[MACE-MPA-0 (machine-learned potential)] ordered Ga₀.₆Al₀.₄P₀.₄As₀.₆ in #160: enthalpy of formation = -0.4 eV per atom
[PBEsol] ordered Ga₀.₇₅Al₀.₂₅As₀.₂₅Sb₀.₇₅ in #8: enthalpy of formation = -0.2 eV per atom
[r2SCAN] SrPdMnSi₂ in #22: D(E) averaged from about 0.4 eV below to about 0.4 eV above EF = 0.415 states/eV per atom, spin polarization near EF = 22.11 %, largest local spin magnetic moment μ_spin = 3.716 μB
[PBEsol] CdSnAsSb in #24: enthalpy of formation = 0.0 eV per atom
[PBEsol] CdSiBr₆ in #148: enthalpy of formation = -0.8 eV per atom
[r2SCAN] W2Ti2GeSi7 in P4mm: D(E) averaged from about 0.4 eV below to about 0.4 eV above EF = 0.315 states/eV per atom
[HSE06] AgHg2InS4 in I-42m, +3% uniaxial strain along [001]: calculated minimum vertical band gap = 0.924 eV, strain energy = 2.015 meV atom⁻¹, uniaxial stress (tension positive) = 0.885 GPa
[TPSSh] AgGaS₂ (silver gallium disulfide) in #122, on the lattice of AgInS2: calculated minimum vertical band gap = 1.564 eV [measured: unstrained AgGaS2 (I-42d): band gap = 2.7 eV (300 K, thermal gap)]
[LDA] ordered Sr₀.₅Ca₀.₅PdO₃ in #38: directional harmonic mean hole mass ⟨1/mh*⟩⁻¹ = 2.071 m_e, ΔE_mix vs. Cmcm CaPdO₃ and Cmcm SrPdO₃ = 7.423 meV atom⁻¹
[MACE-MPA-0+D3(BJ) (machine-learned potential)] K₂CuIrH₆ in #164: G_Hill = 15.10 GPa, Hill-averaged Young's modulus = 39.14 GPa, elastic stiffness coefficient c11 = 46.18 GPa, elastic stiffness coefficient c12 = 18.80 GPa, elastic stiffness coefficient c13 = 3.99 GPa, elastic stiffness coefficient c33 = 173.4 GPa
[rMS-RPBEl] Ti₂Sn in #194: average volume per atom = 18 Å³/atom [measured: volume = 17.81 Å³/atom (diffraction)]
[r2SCAN] TiMo₂Se₆ in #156, -1.5% biaxial strain in the (0001) plane, other dimensions held: D(E) averaged from about 0.2 eV below to about 0.2 eV above EF = 0.134 states/eV per atom